Crystal & Space group & Theory & Atomic volume [Å³/atom] & experiment \\
\hline
potassium triniobate (KNb3O8) & Cmcm & optB86b-vdW & 15.1 & volume = 14.91 Å³/atom (diffraction) \\
Cr5Ge3 & I4/mcm & DFT-HSE06 & 15.8 & - \\
InNaSe2 & R-3m & r²SCAN0 & 23.7 & volume = 23.79 Å³/atom (diffraction) \\
TaCl3 & C2/m & optB88-vdW & 23.2 & TaCl3 (Fd-3m): volume = 41.17 Å³/atom (diffraction) \\